Computed values

Within CAM-B3LYP, PbFe12O19 [P63/mmc] (on the r2SCAN+U structure) is found to have a calculated band gap of 5.84 eV. Experimentally, it has a band gap of 2.3 eV (n-type electrode).

Ce2O3 [P-3m1] (on the r2SCAN+U structure) was studied in mBJ, where its calculated least direct gap equals 1.58 eV. As measured, Ce2O3 (P-3m1) has a band gap of 2.4 eV.

fluorapatite (Ca5(PO4)3F) was studied in LAK, where its lattice constant a equals 9.382 Å and its lattice constant c equals 6.883 Å. Experiment gives it a = 9.381, c = 6.887 Å (diffraction).

AlSb was studied in GGA-PBE, where its lattice constant a equals 6.226 Å. As measured, it has a = 6.13 Å (single crystal, 300 K).

rhombohedral BiFeO3 was studied in revPBE (remark: from a calculation that gave no moduli), where its elastic constant C11 equals 171 GPa, its elastic constant C12 equals 91.2 GPa, its elastic constant C13 equals 27.0 GPa, its elastic constant C33 equals 109 GPa, its elastic constant C44 equals 17.8 GPa and its elastic constant C66 equals 39.9 GPa. Measurements on it find a C11 of 215 GPa (by acoustic pump-probe spectroscopy, on a single crystal) and a C44 of 40 GPa (by acoustic pump-probe spectroscopy, on a single crystal).

Within HSE, rocksalt LaSb [Fm-3m] is found to have a calculated band gap of 0.00 eV. Measurements on LaSb (Fm-3m) find a band gap of 0 eV (NaCl type, a metal, no gap).

rock-salt RbBr [Fm-3m] was studied in vdW-DF3-opt2, where its elastic constant C33 equals 39.8 GPa, its elastic constant C44 equals 3.7 GPa and its elastic constant C66 equals 3.7 GPa. As measured, RbBr (Fm-3m) has a C44 of 3.85 GPa (rock salt, single crystal).

Within r2SCAN+rVV10, OsSb2 [Pnnm] is found to have a calculated band gap of 0.50 eV. When it is measured, the band gap is 0.2 eV.